First-principles data

formula  space group  case  theory  remark  result  expt.
MoOCl$_3$  C2  v$_{Cl}^{0}$ defect (site 1 of 3), supercell size: 30 atoms  r2SCAN+rVV10  -  mean outward shift of the defect site's first shell of neighbours 0.184 Å; largest shift of a host atom 0.242 Å  -
Mg3BN3  P4/mmm  -  r2SCAN  -  computed widest gap near the Fermi level 0.666 eV; computed gap between filled and empty levels 0.666 eV  -
ScTiIrNi(110) slab  F$\bar{4}$3m  film thickness 4.4 Å  r2SCAN  -  density of states within about 0.2 eV of the Fermi level 0.931 states/eV per atom  -
TaMoO$_4$(100) slab  Cmmm  film thickness 3.5 Å  r2SCAN  -  density of states within about 0.2 eV of the Fermi level 0.688 states/eV per atom  -
CsRhSe$_2$(11$\bar{2}$0) slab  P$\bar{3}$m1  film thickness 9.7 Å  r2SCAN+D3(BJ)-ATM  -  surface energy 0.6 J/m2  -
SnAsTe$_3$  -  freestanding sheet  PBEsol  -  density of states within about 0.4 eV of the Fermi level 0.433 states/eV per atom  -
Ti$_2$V$_8$GeSi$_5$  P1  Va$_{Ti}^{0}$ defect, 32-atom supercell, referenced to the pure elements  r2SCAN+SOC  doubtful: it includes the strain energy of another functional's geometry  formation energy 1.5 eV  -
Rb$_5$AgO$_2$S  P4/mmm  -  PBEsol  -  formation energy -1.0 eV/atom  -
Pd6Ag5Bi  Cmmm  (010) surface, 18.7 Å film  r2SCAN  -  work function 4.6 eV  -
MgZn$_3$S$_4$  P3m1  Br$_{S}$ defect (site 7 of 8), sublattice concentration 1/24  r2SCAN  -  computed widest gap near the Fermi level 2.459 eV; computed gap between filled and empty levels 0.000 eV  Zn0.75Mg0.25S (alloy, P63mc): band gap = 3.95 eV (film, 300 K, optical transmission)
CoIr$_5$Cu$_2$Al$_6$  Pm  -  HSE06  -  magnetic moment 0.2 μB/atom  -
Ag$_3$SiTe$_4$(100) slab  I$\bar{4}$2m  film thickness 12.3 Å  PBEsol  -  electron affinity 4.5 eV  -
Mg4Au2Sn  R-3m  -  PBEsol  -  density of states within about 0.4 eV of the Fermi level 0.337 states/eV per atom  -
AlB2-type ZrB2  P6/mmm  Sb substituting for Zr, 6.25% Sb  r2SCAN  -  density of states within about 0.4 eV of the Fermi level 0.112 states/eV per atom  -
tetragonal SrMoO$_4$  -  Ti$_{Mo}$ defect, sublattice concentration 1/4  HSE06  -  computed widest gap near the Fermi level 2.814 eV; computed gap between filled and empty levels 1.888 eV; net spin moment of the cell 2 μB; largest spin moment on one atom 0.686 μB  -
Co$_4$Ni$_3$(110) slab  Immm  film thickness 4.0 Å  PET-OMat-S (machine-learned potential)  -  surface energy 2.0 J/m2  -
Sr$_2$MnFeO$_6$  P4/mmm  Mn$_{Fe}^{0}$ defect, 40-atom supercell, referenced to the pure elements  r2SCAN  -  formation energy -1.4 eV  -
MgAlGaSnAs4  I-4  -  HSE06  -  volume 25 Å³/atom  -
HfWAs$_2$  Pmc2$_1$  -  LAK  -  density of states within about 0.4 eV of the Fermi level 0.338 states/eV per atom  -
RbCl$_2$F  P4/mmm  -  HSE06  -  lattice constant a 3.991 Å; lattice constant c 7.012 Å; density 2.607 g/cm³; mean distance to the nearest neighbour 2.343 Å; shortest distance between two atoms 2.028 Å  -
Ta2Nb2W7Mo  P3m1  Zr substituting for Nb (14-fold site), 1 in 6  HSE06  -  substitution energy 0.9 eV  -
fluorite-type PtAl$_2$  -  Pd$_{Al}$ defect, sublattice concentration 1/16  AM05  -  density of states within about 0.4 eV of the Fermi level 0.400 states/eV per atom  -
FeB$_2$  P6$_3$/mmc  -  PBEsol+DMFT  -  largest lasting moment of a d shell in the paramagnet 0.222 μB; largest instantaneous moment of a d shell 1.698 μB; mass enhancement of the quasiparticles 1.339  -
face-centered cubic Ir  -  Ag$_{Ir}$ defect, Ag doping level: 3.7%  MS-B86bl  -  density of states within about 0.4 eV of the Fermi level 0.939 states/eV per atom  -